| compound | space group | case | theory | remark | result | measured |
|---|---|---|---|---|---|---|
| tetragonal Nb₂CN | P4/mmm | - | PBE | doubtful: the cell and its end members may not have kept one structure | formation energy referenced to the Fm3̄m phases of NbC and NbN -7.923 meV/atom | - |
| orthorhombic GaAl₃P₂As₂ | Fmm2 | - | PBE | - | formation enthalpy -0.5 eV/atom | - |
| triclinic Sb₄As₃Br₃ | P1̄ | selenium on the bromine site (next to 6 Sb), 1 in every 9 substituted | LDA | - | electronic DOS in a window of about ±0.4 eV centered on the Fermi energy 0.225 states/eV per atom | - |
| TaSnSe4 | P2/m | sheet, 2 layers | r²SCAN+rVV10 | - | electronic DOS in a window of about ±0.2 eV centered on the Fermi energy 0.383 states/eV per atom | - |
| α-quartz GeO2 | P3121 | Br substituting for O, 1 in 18 | PBEsol | doubtful: it includes the strain energy of another functional's geometry | substitution energy 3.6 eV | - |
| orthorhombic Bi₂La | Cmce | - | PBEsol | - | cell volume per atom 32 Å3/atom | - |
| monoclinic InSb₃SeTe₅ | Pm | - | SevenNet-0+D3(BJ) (machine-learned potential) | without LO-TO splitting | highest Γ-point phonon frequency 167 cm⁻¹ | - |
| trigonal B₆PN₅ | P31m | neutral interstitial oxygen atom, 36-atom supercell | HSE06 | - | calculated widest band gap in the vicinity of the Fermi level 3.593 eV; calculated occupied-unoccupied gap 3.593 eV | - |
| trigonal AlIn₂AsSb₂(112̄0) slab | P3m1 | d_slab = 6.6 Å | PBEsol | - | surface formation energy 0.5 J/m2 | - |
| monoclinic InAlGaLi₃O₆ | Cm | - | PBE | - | formation enthalpy -2.1 eV/atom | - |
| rhombohedral In₂TeSe | R3m | ultrathin sheet, thickness of 2 layers | HSE06@PBE | doubtful | E_vac − E_CBM 4.1 eV | - |
| monoclinic Sn₃Si₂Ge₃ | Cm | - | SCAN | - | cell volume per atom 26 Å3/atom | - |
| rhombohedral PbSrCl₄ | R3̄m | - | PBEsol | doubtful: it includes the strain energy of another functional's geometry | formation enthalpy -1.9 eV/atom | - |
| beta-PbO | Pbcm | sheet, 3 layers | r2SCAN | - | calculated minimum direct band gap 2.905 eV | bulk PbO (P4/nmm): smallest direct gap = 2.84 eV (300 K, optical absorption) |
| alpha-LiSiNO | - | cadmium on the lithium site, 1 in every 8 substituted | PBE | doubtful | total magnetization of the cell 0.926 Bohr magnetons | - |
| orthorhombic TiHfMgSrO₆ | Pmmm | - | RPBE | - | calculated band gap 2.1 eV | - |
| rocksalt HfN(001) slab | Fm3̄m | d_slab = 4.5 Å | PBE+rVV10L | doubtful: it includes the strain energy of another functional's geometry | surface formation energy 1.8 J/m2 | - |
| corundum-type In2O3 | R-3c | (0001) surface, 9.8 Å film | PBE0@PBE | - | calculated band gap 3.3 eV | bulk In2O3 (corundum (α), R-3c): optical gap = 3.7 eV |
| VNiF | R3m | - | PBE | - | lattice parameter a 2.620 Å; unit-cell parameter c 17.54 Å; volumetric mass density 6.148 g/cm3; nearest-neighbor distance averaged over all atoms 2.202 Å; shortest interatomic distance d_min 2.084 Å | - |
| tetragonal MoW₂GeSi₅ | I4mm | - | PBE | - | electronic DOS in a window of about ±0.4 eV centered on the Fermi energy 0.151 states/eV per atom | - |
| tetragonal SnFe₄Ti₂C | P4/mmm | - | r2SCAN | - | cell volume per atom 12 Å3/atom | - |
| W2SSe3 | Pmn21 | sheet, 1 layer | r²SCAN+D3(BJ) | doubtful | IP 5.6 eV | - |
| orthorhombic WNbS₄ | Pmma | ultrathin sheet, 1 ML | r²SCAN+D3(BJ) | - | electronic DOS in a window of about ±0.2 eV centered on the Fermi energy 0.404 states/eV per atom | - |
| monoclinic GeSi₂N₄ | Pm | carbon on the nitrogen site (site 5 of 8), 1 in every 16 substituted | PBE | - | total magnetization of the cell 1 Bohr magnetons; maximum site-projected spin moment 0.351 Bohr magnetons | - |
| MoSeTe | P-6m2 | neutral Te-on-Mo antisite (next to 6 Se), 24-atom cell | rev-vdW-DF2 | - | average outward displacement of the defect's nearest neighbors 0.152 Å; maximum change in position of a host atom 0.189 Å | - |
| trigonal ZrCs₂F₆(101̄0) slab | P3̄m1 | d_slab = 10.7 Å | LDA | - | calculated minimum direct band gap 6.844 eV | - |
| monoclinic Ti₈Si₇Ge | C2/m | tin on the silicon site (site 2 of 5), 1 in every 14 substituted | LDA | - | electronic DOS in a window of about ±0.4 eV centered on the Fermi energy 0.597 states/eV per atom | - |
| orthorhombic Sn₅CGe₄ | Imm2 | - | PET-OMat-S (machine-learned potential) | - | formation enthalpy 0.3 eV/atom | - |
| rhombohedral CaB₃C₃ | R3m | yttrium on the calcium site, 1 in every 4 substituted | PBEsol | - | substitution energy -0.8 eV | - |
| Cd3HgTe4 | P-43m | - | PET-MAD-S 1.6 (machine-learned potential) | - | Voigt–Reuss–Hill shear modulus 9.06 GPa; isotropic Young's modulus in the Voigt–Reuss–Hill (VRH) scheme 25.17 GPa; formation energy referenced to the F4̄3m phases of HgTe and CdTe 1.209 meV/atom; isotropic Poisson ratio (VRH) 0.389; polycrystalline longitudinal elastic wave velocity v_l 2.840 km s⁻¹; isotropic aggregate V_S 1.212 km s⁻¹ | - |
| rocksalt NdO | - | - | PBEsol | - | calculated band gap 0.0 eV | band gap = 0 eV (NaCl type, metallic, no gap) |
| TaWMo2S8 | Pmm2 | neutral Mo-on-S antisite (next to 2 Mo and 1 W), 24-atom cell | r²SCAN+rVV10 | - | electronic DOS in a window of about ±0.4 eV centered on the Fermi energy 0.226 states/eV per atom | - |